ScAlB$_{2}$N$_{4}$ (space group Pm, monoclinic) | PET-OMat-S (machine-learned potential) | bulk modulus B 169 GPa
InGa2AlAs4 (space group Cm) | PET-OMat-S (machine-learned potential) | cell volume per atom 25.1 Å³ per atom
MgGeN$_{2}$ (space group P3m1, trigonal), ε_[0001] = +1.6%, uniaxial | hybrid DFT (HSE06) | calculated lowest direct band-gap energy E$_{dir}$ 1.191 eV [experimental value: MgGeN2 (Pna21): band gap = 4.28 eV (film, optical transmittance)]
SnS (space group Fm$\bar{3}$m, cubic), lattice parameters set to SnSe values | DFT (PBE) | longitudinal wave velocity of the polycrystalline aggregate 3.869 km/s | speed of sound (shear waves, polycrystal) 2.373 km/s | Debye temperature from elastic constants 256.2 K [experimental value: unstrained SnS (Pnma): longitudinal speed of sound = 3715 m/s (ultrasonic pulse echo), transverse speed of sound = 1701 m/s (ultrasonic pulse echo); unstrained SnS (orthorhombic, Pnma): Debye temperature = 270 K (80 K)]
rock-salt InN (space group Fm$\bar{3}$m, cubic) | CHGNet 0.3.0 (machine-learned potential) | G$_{H}$ 34.48 GPa | isotropic Young's modulus in the Voigt–Reuss–Hill (VRH) scheme 92.68 GPa | single-crystal elastic constant C11 133.4 GPa | single-crystal elastic constant C12 81.92 GPa | single-crystal elastic constant C44 41.95 GPa | Poisson's ratio ν$_{H}$ in the Hill approximation 0.344
ordered GaP$_{0.4}$As$_{0.6}$ (space group Imm2, orthorhombic) | DFT (PBEsol) | length of lattice vector a 3.941 Å | b 19.69 Å | unit cell dimension c 5.564 Å | ρ 4.887 g/cm³ | mean nearest-neighbour (NN) spacing 2.385 Å | min. Ga–1NN distance 2.356 Å
Tl$_{2}$SnSe$_{3}$ (space group P$\bar{1}$, triclinic) | HSE06@PBE | calculated energy gap 1.13 eV [experimental value: Tl2SnSe3 (Pnma): band gap = 1.3 eV]
NiCuAl2 (space group P4/mmm) | DFT (PBE) | length of lattice vector a 2.913 Å | unit cell dimension c 5.977 Å | ρ 5.769 g/cm³ | mean nearest-neighbour (NN) spacing 2.524 Å | min. Cu–1NN distance 2.588 Å | distance from copper to the furthest atom in its first coordination sphere 2.988 Å
Sn$_{2}$CGe (space group P3m1, trigonal) | DFT (PBE) (remark: without LO-TO splitting) | top zone-centre optical mode 505 cm^-1
Cs2TaNbO6 (space group P4/mmm) | DFT (PBEsol) | bulk modulus B 187 GPa
Mo$_{2}$VS$_{4}$Se$_{2}$, two-dimensional crystal | DFT (PBE) (remark: doubtful: it includes the strain energy of another functional's geometry) | formation energy per atom -0.79 eV atom⁻¹
cubic perovskite PbTiO$_{3}$ | DFT (r2SCAN) (remark: doubtful: it includes the strain energy of another functional's geometry) | formation energy per atom -2.58 eV atom⁻¹ [experimental value: PbTiO3 (P4mm): formation enthalpy = -1191 kJ/mol (single crystal, 298 K, Knudsen effusion mass spectrometry with DSC heat capacities)]